DFT (r2SCAN) run on ScZrZnIn in Pmmm finished: elastic constant (C11) = 128 GPa, elastic constant (C12) = 74.8 GPa, elastic constant (C13) = 71.2 GPa, elastic constant (C22) = 144 GPa, elastic constant (C23) = 45.5 GPa, elastic constant (C33) = 136 GPa
DFT (r2SCAN) run on ordered Sr₀.₅Ca₀.₅GaN in P4mm finished: elastic constant (C11) = 124 GPa, elastic constant (C12) = 34.6 GPa, elastic constant (C13) = 37.5 GPa, elastic constant (C33) = 203 GPa, elastic constant (C44) = 30.8 GPa, elastic constant (C66) = 43.7 GPa
DFT (r2SCAN) run on Ba₂La₂O₅ in Pnma finished: elastic constant (C44) = 30.5 GPa, elastic constant (C55) = 20.9 GPa, elastic constant (C66) = 24.3 GPa
r2SCAN+rVV10 run on C₁₄H₈N₂O₆U in P1̄ finished: elastic constant (C11) = 35.7 GPa, elastic constant (C12) = 21.7 GPa, elastic constant (C13) = 37.4 GPa, elastic constant (C22) = 31.0 GPa, elastic constant (C23) = 39.5 GPa, elastic constant (C33) = 82.5 GPa
DFT (r2SCAN) run on Y2PdAs2 in P63mc finished: elastic constant (C11) = 173 GPa, elastic constant (C12) = 90.2 GPa, elastic constant (C13) = 63.8 GPa, elastic constant (C33) = 104 GPa, elastic constant (C44) = 53.4 GPa
DFT (r2SCAN) run on Li2MgTl in Fm-3m finished: elastic constant (C11) = 39.5 GPa, elastic constant (C12) = 25.8 GPa, elastic constant (C44) = 40.7 GPa
r2SCAN+rVV10 run on C₂₂H₁₈O₆ in C2 finished: elastic constant (C44) = 1.8 GPa, elastic constant (C55) = 14.1 GPa, elastic constant (C66) = 6.1 GPa, elastic constant (C15) = -0.5 GPa, elastic constant (C25) = -0.7 GPa, elastic constant (C35) = 5.6 GPa
r2SCAN+rVV10 run on strontium tetrachloroaluminate (SrAl₂Cl₈) in P2/c finished: elastic constant (C11) = 15.5 GPa, elastic constant (C12) = 5.9 GPa, elastic constant (C13) = 11.4 GPa, elastic constant (C22) = 41.9 GPa, elastic constant (C23) = 14.3 GPa, elastic constant (C33) = 34.4 GPa
DFT (r2SCAN) run on Ba₂Ca(HPO₄)₂(H₂PO₄)₂ in P2₁/c finished: elastic constant (C46) = -4.2 GPa
DFT (r2SCAN) run on LaWO4Cl in Pnma finished: elastic constant (C44) = 61.2 GPa, elastic constant (C55) = 32.4 GPa, elastic constant (C66) = 3.8 GPa
DFT (r2SCAN) run on Sc6As2P3S in C2/m finished: elastic constant (C46) = -7.1 GPa
DFT (r2SCAN) run on Zr3TaCo8 in R3m finished: elastic constant (C11) = 288 GPa, elastic constant (C12) = 133 GPa, elastic constant (C13) = 119 GPa, elastic constant (C33) = 310 GPa, elastic constant (C44) = 73.4 GPa, elastic constant (C14) = -14.2 GPa
DFT (r2SCAN) run on lithium tungstate-IV finished: elastic constant (C46) = -1.0 GPa
DFT (r2SCAN) run on TaNb₁₄Pd in Cmmm finished: elastic constant (C11) = 263 GPa, elastic constant (C12) = 130 GPa, elastic constant (C13) = 144 GPa, elastic constant (C22) = 239 GPa, elastic constant (C23) = 165 GPa, elastic constant (C33) = 236 GPa
DFT (r2SCAN) run on NpGa4 in Imma finished: elastic constant (C44) = 49.4 GPa, elastic constant (C55) = 46.9 GPa, elastic constant (C66) = 60.4 GPa
DFT (r2SCAN) run on PdZn₅ in P6̄2m finished: elastic constant (C11) = 164 GPa, elastic constant (C12) = 91.0 GPa, elastic constant (C13) = 88.4 GPa, elastic constant (C33) = 201 GPa, elastic constant (C44) = 55.2 GPa
DFT (r2SCAN) run on Ca₃MnN₃ in P6₃/m finished: elastic constant (C11) = 143 GPa, elastic constant (C12) = 62.6 GPa, elastic constant (C13) = 47.5 GPa, elastic constant (C33) = 191 GPa, elastic constant (C44) = 53.8 GPa
DFT (r2SCAN) run on Ni₃InSnSe₂ in R3̄m finished: elastic constant (C11) = 121 GPa, elastic constant (C12) = 55.1 GPa, elastic constant (C13) = 57.7 GPa, elastic constant (C33) = 161 GPa, elastic constant (C44) = 45.2 GPa, elastic constant (C14) = -12.7 GPa
DFT (r2SCAN) run on D023 ZrAl3 in I4/mmm finished: elastic constant (C11) = 223 GPa, elastic constant (C12) = 69.6 GPa, elastic constant (C13) = 47.7 GPa, elastic constant (C33) = 219 GPa, elastic constant (C44) = 91.1 GPa, elastic constant (C66) = 110 GPa [observed: C11 = 208.8 GPa (295 K), C12 = 70.5 GPa (295 K), C13 = 49.1 GPa (295 K), C33 = 208.3 GPa (295 K), C44 = 87.2 GPa (295 K), C66 = 102.2 GPa (295 K)]
DFT (r2SCAN) run on Sr₂Al₂GeO₇ in P2₁ finished: elastic constant (C11) = 155 GPa, elastic constant (C12) = 58.1 GPa, elastic constant (C13) = 57.4 GPa, elastic constant (C22) = 186 GPa, elastic constant (C23) = 74.5 GPa, elastic constant (C33) = 184 GPa
DFT (r2SCAN) run on AgCuCdSiS₄ in I4̄ finished: elastic constant (C16) = -1.0 GPa
r2SCAN+rVV10 run on La₄AuAsSe₂ in P2/m finished: elastic constant (C46) = 14.6 GPa
DFT (r2SCAN) run on hexagonal Mn₅Si₃ in P6₃/mcm finished: elastic constant (C11) = 285 GPa, elastic constant (C12) = 132 GPa, elastic constant (C13) = 36.7 GPa, elastic constant (C33) = 342 GPa, elastic constant (C44) = 73.3 GPa
DFT (r2SCAN) run on YGeF₇ in P2₁/c finished: elastic constant (C11) = 127 GPa, elastic constant (C12) = 36.2 GPa, elastic constant (C13) = 49.9 GPa, elastic constant (C22) = 85.1 GPa, elastic constant (C23) = 43.7 GPa, elastic constant (C33) = 123 GPa